Simulation summary

Nb3TiC2Sn2 (space group P3m1) was studied in PET-OMAD-S (machine-learned potential), where its V/N equals 15.3 Å³/atom.
Ta4W (space group R-3m) was studied in PBEsol, where its V/N equals 17.2 Å³/atom.
Within LDA, CaZn3S2Se2 (space group Amm2) is found to have a V/N of 21.3 Å³/atom.
BaLaV2O5 (space group P4/mmm) was studied in r²SCAN+D3(BJ)-ATM, where its V/N equals 13.2 Å³/atom.
YLu2F3Br6 (space group C2/m) was studied in r²SCAN+D3(BJ)-ATM, where its V/N equals 27.9 Å³/atom.
Within MACE-MPA-0 (machine-learned potential), Nb4Cr (space group R-3m) is found to have a V/N of 16.7 Å³/atom.
Within r2SCAN, YNbGe (space group P4/nmm) is found to have a V/N of 21.2 Å³/atom.
Within PET-OMat-S (machine-learned potential), Mo (space group Im-3m) (+1% uniaxial strain along [110]) is found to have a V/N of 15.8 Å³/atom. Experimentally, unstrained Mo (Im-3m) has a volume of 15.59 Å³/atom (diffraction).